r2SCAN predicts that Y4B3 in C2/m has a largest atomic magnetic moment of 0.35 μ_B, a μ<sub>0M</sub> of 0.00 T, a modulus of the electron spin polarization P(E<sub>F</sub>) of 0.00 % and an energy change from FM to the most stable non-FM ordering of -12 meV per magnetic atom.
r2SCAN gives marcasite LiO2 in Pnnm a largest atomic magnetic moment of 0.28 μ_B, a μ<sub>0M</sub> of 0.00 T and an energy change from FM to the most stable non-FM ordering of -21 meV per magnetic atom.
r2SCAN+U gives MgNiZrO<sub>4</sub> in P2/c, monoclinic (remark: the magnetic order is undecided) a largest atomic magnetic moment of 1.69 μ_B, a μ<sub>0M</sub> of 0.19 T and an energy change from FM to the most stable non-FM ordering of -1 meV per magnetic atom.
In experiments on Ru2FeSn (Fm-3m), the ordered moment is 3.16 μB (for Fe, 15 K, neutron powder diffraction) and the saturation moment per atom is 0.825 μB (Heusler, 77 K, in a field of 7 kOe). r2SCAN predicts that Heusler Ru<sub>2</sub>FeSn has a largest atomic magnetic moment of 3.35 μ_B, a μ<sub>0M</sub> of 0.86 T and a modulus of the electron spin polarization P(E<sub>F</sub>) of 8 %.
r2SCAN predicts that PdNbO<sub>4</sub> in P2<sub>1</sub>/c, monoclinic (remark: the magnetic order is undecided) has a largest atomic magnetic moment of 0.07 μ_B, a μ<sub>0M</sub> of 0.00 T, a modulus of the electron spin polarization P(E<sub>F</sub>) of 16 % and an energy change from FM to the most stable non-FM ordering of 2 meV per magnetic atom.
r2SCAN gives CuMnN in P4/mmm, tetragonal a largest atomic magnetic moment of 2.99 μ_B, a μ<sub>0M</sub> of 0.00 T, a modulus of the electron spin polarization P(E<sub>F</sub>) of 0.00 % and an energy change from FM to the most stable non-FM ordering of -38 meV per magnetic atom.
r2SCAN predicts that Nd<sub>6</sub>TcO<sub>12</sub> in R-3, rhombohedral (remark: 4f moments left out; the magnetic order is undecided) has a largest atomic magnetic moment of 0.57 μ_B, a μ<sub>0M</sub> of 0.04 T and an energy change from FM to the most stable non-FM ordering of 1 meV per magnetic atom.
r2SCAN+U predicts that Co<sub>2</sub>GaF<sub>7</sub> in P2<sub>1</sub>2<sub>1</sub>2, orthorhombic has a largest atomic magnetic moment of 2.64 μ_B, a μ<sub>0M</sub> of 0.00 T and an energy change from FM to the most stable non-FM ordering of -11 meV per magnetic atom.